1. cubic aluminum arsenide, -4.5% (001) biaxial strain: GFN1-xTB (tight binding) cell volume per atom 20.8 Å³/atom [experimental value: unstrained AlAs (F-43m): volume = 22.67 Å³/atom (diffraction)]
2. Ba4As3 (space group I-43d, #220), [001] axis strained uniaxially by -3%: PBE+D4 cell volume per atom 35.1 Å³/atom
3. SnSi2O6 (space group C222, #21): BLYP cell volume per atom 16.9 Å³/atom
4. Li5Sn2Ni5O12 (space group C2): PBE+U cell volume per atom 9.6 Å³/atom
5. BiPt2 (space group P4/nmm, #129): PBE cell volume per atom 20.1 Å³/atom
6. SnZn2GeO6 (space group R3, #146), -3% (0001) biaxial strain: SevenNet-l3i5 (machine-learned potential) cell volume per atom 10.5 Å³/atom
7. Mo (molybdenum) (space group Im-3m, #229), +1.6% (001) biaxial strain: PBEsol cell volume per atom 15.6 Å³/atom [experimental value: unstrained Mo (Im-3m): volume = 15.57 Å³/atom (diffraction)]
8. CuAgCl2 (space group R3m, #160), under an applied pressure of 1.5 GPa: GFN1-xTB (tight binding) cell volume per atom 23.0 Å³/atom
9. Co4CrY (space group Immm, #71): PBE cell volume per atom 13.9 Å³/atom
10. HfWSiPd (space group Pmmm, #47), under an applied pressure of 2.5 GPa: SevenNet-l3i5 (machine-learned potential) (remark: doubtful: it relaxed to a cell whose proportions differ from the given one's by over 8%) cell volume per atom 15.7 Å³/atom
11. ordered Sn0.1Si0.4Ge0.5 (space group I-4, #82), [001] axis strained uniaxially by -1.6%: LDA cell volume per atom 21.6 Å³/atom
12. Tl2Ga2SeTe3 (space group Fmm2): PET-OMat-S (machine-learned potential) cell volume per atom 31.4 Å³/atom
13. NbTaK2O6 (space group Pm, #6), -1.5% (001) biaxial strain: PET-MAD-S 1.6 (machine-learned potential) cell volume per atom 12.8 Å³/atom
14. alpha-germanium selenide, -1% (100) biaxial strain: rev-vdW-DF2 cell volume per atom 23.2 Å³/atom [experimental value: unstrained GeSe (Pnma): volume = 22.57 Å³/atom (diffraction)]
15. CuNa2F4 (space group P21/c, #14), +0.75% (100) biaxial strain: PET-OMat-S (machine-learned potential) cell volume per atom 12.9 Å³/atom [experimental value: unstrained CuNa2F4 (P21/c): volume = 12.26 Å³/atom (diffraction)]
16. Al2NP (space group P-4m2), Pm order with 67% unlike pairs: r²SCAN cell volume per atom 14.8 Å³/atom
17. GaSc2YN4 (space group C2/m, #12), [001] axis strained uniaxially by -1.2%: PBEsol cell volume per atom 11.7 Å³/atom
18. SiO2 (space group C2/c), -1.5% uniaxial strain along [100]: Tersoff (force field) cell volume per atom 16.1 Å³/atom [experimental value: unstrained SiO2 (P3221): volume = 12.58 Å³/atom (298 K, diffraction)]
19. zinc blende ZnSe, [110] axis strained uniaxially by -2.4%: MACE-MPA-0 (machine-learned potential) cell volume per atom 23.5 Å³/atom [experimental value: unstrained ZnSe (F-43m): volume = 22.55 Å³/atom (diffraction)]
20. HgPbSSe (space group R3m, #160): PBE cell volume per atom 33.2 Å³/atom
21. AlCu2Ag (space group R-3m, #166), under an applied pressure of 16 GPa: PET-MAD-S 1.6 (machine-learned potential) cell volume per atom 12.2 Å³/atom
22. Hf4CN3 (space group C2/m, #12), C2/m ordering, 42% unlike pairs: PBEsol cell volume per atom 11.5 Å³/atom
23. hexagonal-diamond germanium (space group P63/mmc, #194), +1.2% (0001) biaxial strain: Tersoff (force field) cell volume per atom 23.1 Å³/atom [experimental value: unstrained Ge (Fd-3m): volume = 22.63 Å³/atom (298 K, diffraction)]
24. CrTaN2 (space group Pmm2, #25): PBE cell volume per atom 9.6 Å³/atom